Calculated properties

Mn2Rh3Ge [P-3m1, trigonal] by MACE-MPA-0 (machine-learned potential) -> stiffness matrix element C44 60.30 GPa, Poisson's ratio from the Hill-averaged bulk and shear moduli 0.356, polycrystalline longitudinal elastic wave velocity vl 5.528 km s⁻¹, transverse sound velocity vt of the polycrystalline aggregate 2.612 km s⁻¹, Debye temperature ΘD from the average sound velocity 362.3 K
ZrSnS4 [Pmn21], sheet, 1 layer by HSE12s -> computed lowest direct bandgap 1.875 eV
B-Ta2O5 [C2/c, monoclinic], Mo at the Ta position, 12.5% Mo-doped by PBEsol+SOC -> net spin magnetic moment per cell 0.994 Bohr magnetons, largest local spin magnetic moment μ_spin 0.710 Bohr magnetons, largest single-atom μ_orb (magnitude) 0.075 Bohr magnetons
NiC4N2H8O4 [C2/m] by rVV10 -> largest local spin magnetic moment μ_spin 1.591 Bohr magnetons
Mg3Y3Pt2Cu [P31m, trigonal], neutral Mg antisite on the Y site, 27-atom supercell by DFT (PBEsol) -> DOS within ~0.4 eV of EF 0.676 states/eV per atom
W2CrPdN [P4/mmm, tetragonal] by DFT (r2SCAN) -> mean atomic volume 12.9 Å³ per atom
Hf2ZrSnSe8 [P2/m, monoclinic] by optB86b-vdW -> computed electronic gap between occupied and empty levels 0.000 eV
Sc2CuAg3Al6 [P-6m2, hexagonal] by DFT (r2SCAN) -> calculated density 5.115 g/cm3, mean distance to the closest neighbouring atom 2.663 angstrom, length of lattice vector a 5.316 angstrom, c-axis lattice parameter 8.476 angstrom, mean separation ⟨d⟩ between copper and its 6 closest neighbors 2.558 angstrom, mean separation ⟨d⟩ between silver and its 6 closest neighbors 2.636 angstrom
Co3NiSi2 [Pmn21, orthorhombic], neutral vacant Si site (next to 8 Co and 2 Ni), 24-atom host supercell, chemical potentials taken from the elemental phases by hybrid DFT (HSE06) (remark: doubtful: it includes the strain energy of another functional's geometry) -> formation enthalpy 1.88 eV
stannite Cu2CdGeSe4 [I-42m, tetragonal], Sn at the Ge position, 1/8 substitution by r2SCAN0 -> computed largest gap near EF 1.714 eV, computed electronic gap between occupied and empty levels 1.714 eV; vs experiment: undoped Cu2CdGeSe4 (tetragonal stannite, I-42m): band gap 1.2 eV (single crystal, 300 K, optical absorption)
zinc-blende MgSe [F-43m], Cr substituting for Mg, 3.7% Cr by DFT (r2SCAN) -> length of lattice vector a 5.944 angstrom, average distance from the dopant site to its 4 nearest neighbors 2.549 angstrom, volume change per atom -0.144 %
MgY8S4 [I4/m], (101) surface, 3.7 Å film by SOGGA -> DOS within ~0.2 eV of EF 1.486 states/eV per atom
Ag2S3 [Fdd2], (100) surface, 6.0 Å film by DFT (PBEsol) -> electron affinity χ 4.74 eV
La2CoPdC [P4/mmm, tetragonal], Ag at the Pd position, 1/6 substitution by AM05 -> DOS within ~0.4 eV of EF 0.581 states/eV per atom
KLiCu2Cl4 [I222], (001) surface, 4.0 Å film by rev-vdW-DF2 (remark: doubtful: the result may owe much to the strain of another method's geometry) -> VBM depth below vacuum 5.54 eV
W2MoN3 [P-6m2], C substituting for N (next to 6 W), 1 in 12 by rVV10 (remark: doubtful: it includes the strain energy of another functional's geometry) -> substitutional energy -0.44 eV
RuCoGaGe(110) slab [F-43m, cubic], 4.2 Å thick film by AM05 -> DOS within ~0.2 eV of EF 1.290 states/eV per atom, DOS spin polarization near EF -54.37 %, largest local spin magnetic moment μ_spin 0.778 Bohr magnetons
Hf3Pd2In3(10-10) slab [P-62m, hexagonal], 6.4 Å thick film by DFT (r2SCAN) -> work function φ 4.16 eV
ordered PbS0.75Se0.25 [Cmmm, orthorhombic], P at the S position (site 3 of 3), 1/12 substitution by hybrid DFT (HSE06) -> substitutional energy 2.07 eV
Sc5Co4Ga(110) slab [P4/mmm, tetragonal], 6.6 Å thick film by HSEsol -> computed band gap Eg 0.00 eV
Hf6VAs2(10-10) slab [P-62m, hexagonal], 6.4 Å thick film by hybrid DFT (HSE06) -> computed band gap Eg 0.00 eV
MgPb4Se5(100) slab [C2/m, monoclinic], 12.2 Å thick film by DFT (PBEsol) -> electron affinity χ 3.46 eV
RaB2SnO6 [R-3, rhombohedral], P at the O position, 1/18 substitution by DFT (PBEsol) (remark: doubtful: the cell isn't fully relaxed) -> substitutional energy 6.19 eV
U2Ir2Sn [P4/mbm, tetragonal] by DFT (LDA) (remark: doubtful: it includes the strain energy of another functional's geometry) -> formation enthalpy -0.38 eV per atom
Na2CdSTe [P3m1], (11-20) surface, 6.8 Å film by r2SCAN+SOC -> electron affinity χ 2.88 eV
σ-Ni2P2O7(010) slab, 14.7 Å thick film by BEEF-vdW (remark: not the ground state; doubtful: it includes the strain energy of another functional's geometry) -> surface energy σ 0.49 J m-2
Pd2Ni, (001) film, about 12 Å thick ({110} on the underlying cubic axes), with Rh for the outermost Pd by PBEsol+DMFT -> largest persistent d-electron local moment in the paramagnet 0.680 Bohr magnetons, maximum instantaneous local moment of a d shell 1.334 Bohr magnetons, mass enhancement factor 1.872
Mo2V3Co [R-3m, rhombohedral] by r2SCAN+rVV10 -> mean atomic volume 13.4 Å³ per atom
Rb2CoS2 [Ibam], Cs substituting for Rb, 1 in 12 by hybrid DFT (HSE06) (remark: not the ground state) -> computed largest gap near EF 2.841 eV, computed electronic gap between occupied and empty levels 2.841 eV, net spin magnetic moment per cell 18 Bohr magnetons, largest local spin magnetic moment μ_spin 2.599 Bohr magnetons
Sc5PtPd2 [Fmmm], neutral Pd-on-Pt antisite, 32-atom cell by DFT (r2SCAN) -> average outward displacement of the defect's nearest neighbors 0.036 angstrom, max. displacement of host atoms 0.041 angstrom
D022 VPt3 [I4/mmm, tetragonal] by DFT (PBEsol) -> magnetic moment per atom 0.12 μB per atom; vs experiment: saturation moment per atom 0.025 μB (4.2 K, high-field magnetization to 150 kOe)
Mo2Al [P-3m1, trigonal], neutral Al antisite on the Mo site, 27-atom supercell by OFR2 -> DOS within ~0.4 eV of EF 0.485 states/eV per atom